PBE predicts that the (110) CoFeNi2 surface in Pmmm, #47 (4.0 Å slab) has a vacuum work function of 5.06 eV.
PBEsol predicts that the (110) AlTa surface in P4/mmm, #123 (7.9 Å slab) has a vacuum work function of 4.19 eV.
PBE+D3(BJ) gives a sheet of SiTe2 in P-3m1 (5 layers) a vacuum work function of 4.73 eV.
LDA predicts that the (10-10) α-NiS surface (5.9 Å slab) has a vacuum work function of 5.60 eV.
PBEsol predicts that the (111) L12 PdPt3 surface (11.4 Å slab) has a vacuum work function of 5.72 eV.
r²SCAN gives the (001) B1 NZr surface (9.1 Å slab) a vacuum work function of 1.89 eV. In experiments on NZr (Fm-3m), the work function is 3.9 eV.
PBEsol gives the (001) Ag2Cd surface in Immm, #71 (9.0 Å slab) a vacuum work function of 4.32 eV.
r²SCAN gives the (001) Mo2Si6W surface in C222, #21 (19.7 Å slab) a vacuum work function of 4.13 eV.
PBEsol predicts that Sn at the Bi position in a sheet of Bi2S3Sb2Te3 (site fraction 1/4) (remark: doubtful) has a vacuum work function of 5.10 eV.
PBE predicts that the (10-11) O2Ti3 surface in R-3c, #167 (8.4 Å slab) has a vacuum work function of 2.76 eV.
LDA predicts that a two-dimensional crystal of hexagonal graphite (C) (4-layer) (remark: doubtful) has a vacuum work function of 4.54 eV. In experiments on C (graphene, P63/mmc), the work function is 4.39 eV (monolayer, threshold X-PEEM).
r²SCAN predicts that the (11-20) surface of alpha-MoB2 in P6/mmm (9.1 Å film) has a vacuum work function of 5.34 eV.
PBE predicts that a neutral Se vacancy in a sheet of Se2Ti (36-atom simulation cell) has a vacuum work function of 5.19 eV.
rev-vdW-DF2 gives a two-dimensional crystal of PtSe3TeTi in Pm, #6 (2-layer) (remark: doubtful) a vacuum work function of 5.09 eV.
PBEsol predicts that the (010) B4Co surface in Pnnm, #58 (8.0 Å slab) has a vacuum work function of 5.52 eV.
r²SCAN predicts that the (010) Mo2Ta3W surface in Amm2, #38 (6.4 Å slab) has a vacuum work function of 3.91 eV.